Simulation summary

Crystal & Symmetry & Case & Method & Volume [Å3/atom] & experiment \\
\hline
Ta2Fe4AlSi & P4/mmm & - & r2SCAN & 13 & - \\
ordered Ge0.5Si0.5Se2 & Pc & - & r²SCAN+rVV10 & 26 & - \\
MgScZrN3 & R3m & - & r2SCAN & 12 & - \\
Fe2Rh3BeAl4 & P4/mmm & - & r2SCAN & 12 & - \\
HfMn2B4 & Immm & - & r2SCAN & 9 & - \\
ordered BiTe0.5Se2.5 & P-3 & - & r²SCAN+rVV10 & 29 & - \\
SrV3In5 & Ibca & - & r2SCAN & 23 & - \\
FeNi4GeTe2 & R3m & - & r2SCAN & 17 & - \\
La2TiWS6 & P-1 & - & r²SCAN+rVV10 & 21 & - \\
Al2MoSe4 & P-1 & no spin & r²SCAN+rVV10 & 24 & - \\
Sr5P2O2 & I4/mmm & - & r2SCAN & 25 & - \\
W6B & C2/m & - & r2SCAN & 14 & - \\
Sc2Fe3Rh & R-3m & - & r2SCAN & 15 & - \\
SbAs & Pmna & - & r²SCAN+rVV10 & 27 & SbAs (R-3m): volume 25.35 Å³/atom (diffraction) \\
NaLiS & P4/nmm & - & HSE06 & 17 & - \\
NiCu2 & Immm & - & r2SCAN & 11 & - \\